Simulation summary

GFN1-xTB (tight binding) predicts that cubic GaP has a volume of 22.6 Å³/atom. In experiments on GaP (F-43m), the volume is 20.24 Å³/atom (diffraction).
GFN1-xTB (tight binding) predicts that Ge2SiC (space group P-4m2) has a volume of 18.0 Å³/atom.
DFT-PBEsol predicts that hexagonal NbB₂ (ε_[112̄0] = +1%, uniaxial) has a volume of 9.1 Å³/atom.
DFT (LDA) predicts that HfTiNi₂Sn₂ intermetallic (space group P4̄m2, No. 115) has a volume of 17.2 Å³/atom.
PW91 predicts that TiZr2N3 (space group I4/mmm) has a volume of 11.5 Å³/atom.
DFT-PBEsol gives 3C-SiC (space group F-43m) a volume of 10.4 Å³/atom. Experiment gives it a volume of 10.35 Å³/atom (diffraction).
WC predicts that AgZnN (space group F-43m) has a volume of 13.1 Å³/atom.
CHGNet 0.3.0 (machine-learned potential) predicts that ZnTe (space group F-43m) (+0.5% biaxial strain in the (111) plane) has a volume of 29.7 Å³/atom. Measurements on unstrained ZnTe (F-43m) find a volume of 28.22 Å³/atom (diffraction).